## Rb2Al2AsP (space group P2/m), 1 + 1 superlattice
r2SCAN results
enthalpy of formation: -0.57 eV per atom

## orthorhombic Bi1 Ge1 S2 Sc1 Te2 (space group Imm2), 1:1 superlattice
r2SCAN results
crystallographic density Dx: 5.394 g/cm^3
mean nearest-neighbour distance: 2.588 Å
lattice parameter a: 5.597 Å
b-axis length: 6.021 Å
cell length c: 11.80 Å
mean interatomic distance between scandium and its 6 nearest neighbouring atoms: 2.857 Å

## tetragonal Al1 Bi2 In2 P1 (space group I-4m2)
HSE03 results
calculated Eg: 0.00 eV

## orthorhombic zirconium monogermanide (ZrGe) (space group Pnma)
r2SCAN results
crystallographic density Dx: 7.238 g/cm^3
mean nearest-neighbour distance: 2.700 Å
lattice parameter a: 7.097 Å
b-axis length: 3.920 Å
cell length c: 5.405 Å
mean interatomic distance between germanium and its 9 nearest neighbouring atoms: 2.796 Å

## tetragonal S1 Ta2 (space group P4/nmm)
HSE06+D3(BJ) results
mean atomic volume: 15.7 A^3/atom
expt.: S1 Ta2 (Pbcm): volume = 17.35 Å³/atom (diffraction)

## orthorhombic molybdenum diphosphide (MoP2) (space group Cmc21)
PBEsol+DMFT results
maximum dynamically screened moment of a d shell in the paramagnetic state: 0.000 μ_B
maximum instantaneous local moment of a d shell: 1.706 μ_B
mass enhancement factor: 1.081

## ZnHfO3 (space group R3c)
SevenNet-0+D3(BJ) (machine-learned potential) results
Voigt–Reuss–Hill shear modulus: 72.14 GPa
aggregate Young's modulus Y (VRH): 191.7 GPa
second-order elastic constant C11: 301.4 GPa
second-order elastic constant C12: 155.9 GPa
second-order elastic constant C13: 132.1 GPa
second-order elastic constant C33: 249.4 GPa

## MAX-phase V2CGe
vdW-DF3-opt1 results
electronic DOS in a window of about ±0.4 eV centered on the Fermi energy: 0.659 states/eV per atom